First-principles data

We ran optB88-vdW on C$_2$GeRe$_4$SiY$_2$ (Amm2) (remark: doubtful: it includes the strain energy of another functional's geometry) and found that its E$_f$ is -0.4 eV/atom.
When F$_3$Lu$_2$N$_3$Y$_2$ (Pm) is calculated with r²SCAN (remark: doubtful: it includes the strain energy of another functional's geometry), the E$_f$ is -2.9 eV/atom.
We ran r²SCAN on NaSbO$_2$ (sodium antimonite) (C2/c) (remark: doubtful: it includes the strain energy of another functional's geometry) and found that its E$_f$ is -1.7 eV/atom.
We ran rev-vdW-DF2 on Cs$_2$Pt$_3$Se$_4$ (Fmmm) and found that its E$_f$ is -0.7 eV/atom.
In the lab, PbF2 (Pnma) shows a formation enthalpy of -664 kJ/mol (orthorhombic). We ran GGA-PBEsol on alpha-lead fluoride (Pnma) and found that its E$_f$ is -2.3 eV/atom.
When CuTi (P4/nmm) is measured, the formation enthalpy is -22.2 kJ/mol (powder, calorimetry). When gamma-CuTi is calculated with GGA-PBEsol, the E$_f$ is -0.1 eV/atom.
We ran SevenNet-0+D3(BJ) (machine-learned potential) on I$_2$SSb$_2$Se (Pmn2$_1$) and found that its E$_f$ is -0.5 eV/atom.
We ran PW91 on Ge$_2$PbSi$_3$Sn$_2$ (Fmm2) (remark: doubtful: it includes the strain energy of another functional's geometry) and found that its E$_f$ is 0.2 eV/atom.
We ran r²SCAN on HfSi$_8$TaTiV (Cm) (remark: doubtful: it includes the strain energy of another functional's geometry) and found that its E$_f$ is -0.4 eV/atom.
Experiment gives CuInSe2 (I-42d) a formation enthalpy of -200 kJ/mol. We ran GGA-PBE on CuInSe$_2$ (copper indium diselenide) (P3m1) (remark: doubtful: it includes the strain energy of another functional's geometry) and found that its E$_f$ is -0.4 eV/atom.
We ran LDA on I$_2$LaO$_2$Y (Imma) and found that its E$_f$ is -3.1 eV/atom.
We ran optB88-vdW on S$_3$Sb$_2$Y$_4$ (P$\bar{6}$m2) and found that its E$_f$ is -1.7 eV/atom.
When WTe2 (Pmn21) is measured, the formation enthalpy is -38 kJ/mol (single crystal, 298.15 K, fluorine combustion calorimetry). When 2H-WTe2 (P63/mmc) is calculated with rSCAN (remark: doubtful: it includes the strain energy of another functional's geometry), the E$_f$ is -0.1 eV/atom.
Experimentally, Al2O3 (α, R-3c) has a formation enthalpy of -400.4 kcal/mol (298.16 K). When theta-alumina is calculated with LDA (remark: doubtful: it includes the strain energy of another functional's geometry), the E$_f$ is -3.4 eV/atom.
When Sr2ZrRuO6 (I4/m) is calculated with GGA-PBE (remark: doubtful: it includes the strain energy of another functional's geometry), the E$_f$ is -2.6 eV/atom.
Measurements on TiSi2 (orthorhombic, Fddd) find a formation enthalpy of -42.9 kcal/mol, or -0.62 eV/atom. We ran r²SCAN on C49 titanium disilicide and found that its E$_f$ is -0.5 eV/atom.
When Li$_2$NbO$_6$Ta (R3) is calculated with GGA-PBEsol (remark: doubtful: it includes the strain energy of another functional's geometry), the E$_f$ is -2.7 eV/atom.
We ran vdW-DF on Ni3Sn2Bi2 (C2/m) (remark: doubtful: it includes the strain energy of another functional's geometry) and found that its E$_f$ is 0.2 eV/atom.
We ran MACE-MPA-0 (machine-learned potential) on N$_8$NbTi$_4$Zr$_3$ (Pm) and found that its E$_f$ is -1.6 eV/atom.
We ran r²SCAN on HfTa2Ge6 (C222) and found that its E$_f$ is -0.3 eV/atom.
In the lab, BiNa3O4 (P2/c) shows a formation enthalpy of -288 kcal/mol, or -1.56 eV/atom (298 K). When BiNa$_3$O$_4$ (P2/c) is calculated with GGA-PBE, the E$_f$ is -1.4 eV/atom.
When GaInSe$_2$ (Pm) is calculated with r2SCAN+D3(BJ) (remark: doubtful: it includes the strain energy of another functional's geometry), the E$_f$ is -0.7 eV/atom.
We ran GGA-PBEsol on AlAs$_2$In$_3$Sb$_2$ (Fmm2) and found that its E$_f$ is -0.1 eV/atom.
We ran PBE+D3(BJ) on O$_8$Te$_2$Zr (P$\bar{3}$m1) and found that its E$_f$ is -1.4 eV/atom.
We ran GGA-PBEsol on Al$_2$NbNi (I$\bar{4}$m2) and found that its E$_f$ is -0.3 eV/atom.
We ran r²SCAN on Al$_2$In$_2$S$_3$Se$_3$ (C2) (remark: doubtful: it includes the strain energy of another functional's geometry) and found that its E$_f$ is -0.8 eV/atom.
We ran PW91 on HfSi$_2$Ti (P2$_1$/m) (remark: doubtful: it includes the strain energy of another functional's geometry) and found that its E$_f$ is -0.8 eV/atom.
When Ge$_2$P$_3$Si (Cm) is calculated with RPBE+D3 (remark: doubtful: it includes the strain energy of another functional's geometry), the E$_f$ is 0.0 eV/atom.
When InSbSeTe$_2$ (R3m) is calculated with PET-MAD-S 1.6+D3(BJ) (machine-learned potential), the E$_f$ is -0.3 eV/atom.
We ran PET-OMat-S (machine-learned potential) on S$_{11}$Se (C2) (remark: doubtful: it includes the strain energy of another functional's geometry) and found that its E$_f$ is 0.1 eV/atom.
When HfN$_4$Si$_2$ (Pm) is calculated with MACE-MPA-0 (machine-learned potential), the E$_f$ is -1.1 eV/atom.
We ran GGA-PBEsol on Al$_4$AsNP$_2$ (Pm) and found that its E$_f$ is -0.5 eV/atom.